Calculated properties

Crystal & Space group & Case & experiment & Method & Cell volume per atom [Å³/atom] \\
\hline
tetragonal AgMn$_2$Hf$_3$ & P4/mmm & at 10 GPa & - & SevenNet-l3i5 (machine-learned potential) & 16.3 \\
orthorhombic Hf$_3$SiC & Cmcm & -1.6% biaxial strain in the (001) plane & - & DFT-r2SCAN & 16.0 \\
tetragonal Co$_3$Ni$_2$ & I4/mmm & - & - & PET-OMat-S (machine-learned potential) & 10.8 \\
rutile TiO$_2$ & P4$_2$/mnm & - & volume 10.40 Å³/atom (diffraction) & SevenNet-0 (machine-learned potential) & 10.7 \\
rhombohedral Co$_3$U & R$\bar{3}$m & - & - & DFT (LDA) & 12.3 \\
Nb4W3Mo2 & P-3m1 & - & - & MS1 & 16.5 \\
monoclinic Al$_2$Cu$_6$CoRu$_3$ & Cm & +3% uniaxial strain along [010] & - & DFT-PBEsol & 12.3 \\
Mo5Cr & C2/m & -0.5% uniaxial strain along [010] & - & MACE-MPA-0 (machine-learned potential) & 15.1 \\
tetragonal La$_2$YbO$_4$I & P4/mmm & +3% biaxial strain in the (001) plane & - & PET-OMat-S (machine-learned potential) & 20.5 \\
hexagonal TlBa$_2$PCl$_2$ & P$\bar{6}$m2 & -2.25% uniaxial strain along [1-100] & - & MACE-MPA-0 (machine-learned potential) & 36.0 \\
Cd2LaRh & Cmcm & - & - & DFT-r2SCAN & 22.7 \\
Pb5HgSe6 & C2/m & - & - & PET-OMAD-S (machine-learned potential) & 27.4 \\
MnBSn & P21/m & - & - & PET-OMat-S (machine-learned potential) & 13.6 \\
Y3InN2 & P63/mmc & at 16 GPa & - & TM & 16.7 \\
HfTiSnS6 & R-3 & +1.5% uniaxial strain along [11-20] & - & HSE06+D3 & 22.3 \\
cubic Ta$_2$LaNaO$_6$ & Fm$\bar{3}$m & - & - & DFT-PBEsol & 12.7 \\